Computed values

Calculations on WMoS3Se (space group P3m1) (-4.5% uniaxial strain along [0001]) with GFN1-xTB (tight binding) (remark: doubtful: it relaxed to a cell whose proportions differ from the given one's by over 8%) yield an energy relative to the unstrained cell of 12.78 meV/atom and a uniaxial stress, positive in tension of -5.771 GPa.
With DFT (PBEsol), we obtain for HfMoN2 (space group P-6m2) (+0.5% biaxial strain in the (11-20) plane) a volume of 10.6 Å³ per atom.
With DFT-LDA, we obtain for FeCoMnNi (space group Pmmm) (-2% uniaxial strain along [100]) a net moment of 0.94 μB per atom. In the lab, unstrained FeCoMnNi (fcc, Fm-3m) shows a saturation moment per atom of 0.19 μB (as-cast, not at 0 K).
With hybrid DFT (HSE06), we obtain for In2AlGaAs4 (space group P3m1) (at 6 GPa) a calculated band gap of 1.23 eV.
Calculations on rutile ZnF2 (space group P42/mnm) (+2.4% biaxial strain in the (001) plane, other dimensions held) with PBE0@PBE yield a calculated smallest direct gap of 6.875 eV. Experiment gives unstrained ZnF2 (P42/mnm) a band gap of 7.0 eV.
With PET-MAD-S 1.6 (machine-learned potential), we obtain for rhombohedral TiMoCSi (space group R3m) a volume of 12.9 Å³ per atom.
Calculations on VMo3Ge4Si4 (space group Imm2) with DFT-LDA yield a density of states within about 0.4 eV of the Fermi level of 0.305 states/eV per atom.
Calculations on aluminium trichloride (AlCl₃) (space group C2/m, No. 12) (-2.4% biaxial strain parallel to (001)) with PBE+D3(BJ) (remark: without LO-TO splitting) yield a top optical phonon of 459 cm⁻¹.
With DFT (PBE), we obtain for rhombohedral SrSc<sub>2</sub>TiO<sub>6</sub> (space group R32) (in the BaSc<sub>2</sub>TiO<sub>6</sub> lattice) a mean electron mass of 1.11 electron masses.
With PET-OMAD-S (machine-learned potential), we obtain for CsCl-type YMg a bulk modulus of 41 GPa. When YMg (Pm-3m) is measured, the bulk modulus is 42 GPa (Voigt average from measured stiffnesses).
Calculations on Cs2Pb2Br3Cl3 (space group R-3m) (+2% biaxial strain in the (0001) plane) with HSE06@PBE yield a calculated smallest direct gap of 2.194 eV. As measured, unstrained CsPbBr1.5Cl1.5 (alloy, Pnma) has a band gap of 2.72 eV.
Calculations on orthorhombic Ca<sub>2</sub>SnSb (space group Amm2) with PET-OMAD-S (machine-learned potential) yield a shear modulus (Hill average) of 19.99 GPa, a Young's modulus (Hill average) of 51.41 GPa, a Poisson's ratio (Hill average) of 0.286, a longitudinal speed of sound in a polycrystal of 3.795 km/s, a transverse speed of sound in a polycrystal of 2.078 km/s and an elastic Debye temperature of 225.2 K.
With hybrid DFT (HSE06), we obtain for tetragonal GeSi<sub>3</sub> (space group P-4m2) (biaxially strained by -3% in the (001) plane) a calculated smallest direct gap of 1.396 eV.
Calculations on trigonal LaYO<sub>3</sub> (space group P-3m1) (biaxially strained by +1.6% in the (0001) plane) with DFT-LDA yield a strain normal to the (0001) plane of -2.028 %.
Calculations on fcc Cu with GFN1-xTB (tight binding) yield an energy relative to the I4/mmm structure of -16.60 meV/atom.
With DFT (PBEsol), we obtain for LiNbO3-type LiTaO<sub>3</sub> (uniaxial [0001] strain of -0.8%) an energy relative to the unstrained cell of 0.463 meV/atom and a uniaxial stress, positive in tension of -1.782 GPa.
With PBE+D3(BJ), we obtain for 1T-TaS2 (space group P-3m1) (at 2 GPa) a volume of 17.8 Å³ per atom. In experiments on TaS2 (Fmm2) at ambient pressure, the volume is 35.06 Å³/atom (diffraction).
With HSE06@PBE, we obtain for an isolated sheet of ZnAl<sub>2</sub>S<sub>4</sub> an ionization potential of 5.80 eV.
With DFT (PBE), we obtain for cubic LaFeO<sub>3</sub> a density of states within about 0.2 eV of the Fermi level of 0.487 states/eV per atom, a spin polarisation near the Fermi level of -56.18 % and a largest spin moment on one atom of 2.700 μB. Measurements on LaFeO3 (Pnma) find an ordered moment of 4.6 μB (for Fe).
With PET-OMat-S (machine-learned potential), we obtain for tetragonal CrCo<sub>2</sub> (space group I4/mmm) a volume of 10.7 Å³ per atom.
With HSE06@PBE, we obtain for MgCd2Zn3O6 (space group Cm) (+1.2% biaxial strain in the (100) plane) a calculated band gap of 2.11 eV.
Calculations on hexagonal FeTe (space group P63/mmc) (+1% uniaxial strain along [0001]) with DFT (r2SCAN) yield a calculated band gap of 0.00 eV.
With DFT (PBE), we obtain for cubic Fe<sub>7</sub>Ni (space group Im-3m) a lattice constant a of 5.697 Å, a density of 8.077 g/cm³, a mean distance to the nearest neighbour of 2.467 Å, a shortest distance from Fe to its first shell of neighbours of 2.467 Å and a longest distance from Fe to its first shell of neighbours of 2.467 Å.
With PET-OMat-S (machine-learned potential), we obtain for fluorite-type CoSi<sub>2</sub> (space group Fm-3m) (biaxially strained by -2% in the (001) plane) a lowest optical phonon at the zone centre (negative if imaginary) of 289.8 cm⁻¹.